DFT results

## Pb4GeSn3 (P-43m)
r2SCAN results
formation energy: 0.2 eV/atom

## CaP (calcium phosphide) (#189)
r2SCAN+D4 results
theoretical smallest direct gap: 1.362 eV

## Ga7NP6 (#119)
r2SCAN results
lowest optical phonon at the zone centre (negative if imaginary): 64.10 cm⁻¹

## Sn4SSeTe2 (#25), with the lattice vectors of Pb4SSeTe2
HSE06 results
theoretical band gap: 0.2 eV

## Cs2Na2OIBr (I4mm)
r2SCAN results
formation energy: -1.6 eV/atom

## In2H2O2SeS (#6)
HSE06 results
theoretical band gap: 2.0 eV

## SnHfS2Se2 (#156)
rVV10 results
remark: without LO-TO splitting
highest zone-center phonon: 310 cm-1

## MoAl2 intermetallic (#63)
r2SCAN results
remark: doubtful
resistivity at 300 K: 43 μΩ cm
measured: MoAl2 (phase not stated): resistivity 241 μΩ cm (293 K)

## RhGeO4 (#65)
PBEsol results
volume: 10 Å³/atom

## TaIr (P4/mmm), +1.5% uniaxial strain along [100]
HSE06 results
volume: 16 Å³/atom
measured: unstrained TaIr (Pmma): volume 15.47 Å³/atom (diffraction)

## GaAlPSb (Pmm2), +1% biaxial strain in the (010) plane
r2SCAN results
lowest optical phonon at the zone centre (negative if imaginary): 89.02 cm⁻¹
mean lattice thermal conductivity at 300 K: 29.23 W/(m K)
mean lattice thermal conductivity at 300 K with a single isotope of each element: 30.10 W/(m K)

## KTiF5 (potassium titanium fluoride) (#71)
HSE06 results
theoretical smallest direct gap: 6.359 eV

## ZrTiAs (zirconium titanium arsenide) (#139)
PBEsol results
density of states within about 0.2 eV of the Fermi level: 0.539 states/eV per atom

## YInSe2 (yttrium indium selenide) (#166)
PBEsol on HSE06 bands + SOC results
hole mobility at 300 K (mean over directions): 143.1 cm²/(V s)
hole mobility at 300 K (in the basal plane): 108.0 cm²/(V s)
hole mobility at 300 K (along c): 213.2 cm²/(V s)

## CuGaC4P2N2 (#35)
r2SCAN+D3(BJ)-ATM results
remark: doubtful: it relaxed to a cell whose proportions differ from the given one's by over 8%
formation energy: 0.7 eV/atom

## Tl3SbS3 (#160)
optB88-vdW results
remark: doubtful: it includes the strain energy of another functional's geometry
formation energy: -0.4 eV/atom

## Sn2SiC (P3m1), -1% uniaxial strain along [0001]
HSE06 results
remark: without LO-TO splitting
highest zone-center phonon: 567 cm-1

## Ba2SrPbTe4 (barium strontium lead telluride) (#10)
PET-MAD-S 1.6 (machine-learned potential) results
lowest optical phonon at the zone centre (negative if imaginary): 32.84 cm⁻¹

## Zn2SnGeN4 (I-4), +1% uniaxial strain along [001]
PBEsol results
remark: without LO-TO splitting
highest zone-center phonon: 696 cm-1

## InSiTe3 (#162)
rVV10 results
volume: 32 Å³/atom

## Sr2La2Ag2Se3S3 (#8)
PBEsol+D3(BJ) results
remark: doubtful: it includes the strain energy of another functional's geometry
formation energy: -1.7 eV/atom

## Pd2AuAl (P4/mmm)
SG4 results
bulk modulus: 180 GPa

## half-Heusler LiAlSn
PET-OMAD-S (machine-learned potential) results
remark: without LO-TO splitting
highest zone-center phonon: 282 cm-1

## Ga2Al2PAs3 (#42), +1.5% biaxial (001) strain at constant perpendicular cell length
HSE06 results
theoretical smallest direct gap: 1.928 eV